Al₄Te₂SeS (space group Pm, #6), ε_biax = -0.5% in the (100) plane / DFT (PBE) / cell volume per atom 29.0 Å³/atom
In4PSb3 (space group P-4m2) / PET-MAD-S 1.6 (machine-learned potential) / cell volume per atom 32.4 Å³/atom
CdMn4S5 (space group R-3m), +1.5% biaxial strain in the (0001) plane / MACE-MPA-0 (machine-learned potential) / cell volume per atom 18.2 Å³/atom
Cd₃ZnSe₄ (space group P3m1, #156), ε_biax = -1.5% in the (0001) plane / Stillinger-Weber (force field) / cell volume per atom 25.8 Å³/atom
IrSi₂ (space group Fm3̄m, #225), uniaxial strain ∥ [001]: -1.2% / PET-OMAD-S (machine-learned potential) / cell volume per atom 15.2 Å³/atom
Mn₃NiN (space group P4̄m2, #115), ε_biax = +2.4% in the (001) plane / SevenNet-l3i5 (machine-learned potential) (remark: doubtful) / cell volume per atom 11.6 Å³/atom [experiment: unstrained Mn3NiN (Pm-3m): volume 11.74 Å³/atom (diffraction)]
Cd3ZnF8 (space group Cmmm) / DFT (PBEsol) / cell volume per atom 14.4 Å³/atom
SnSi₂ (space group I4̄m2, #119), ε_biax = -0.75% in the (001) plane / GFN1-xTB (tight binding) / cell volume per atom 25.0 Å³/atom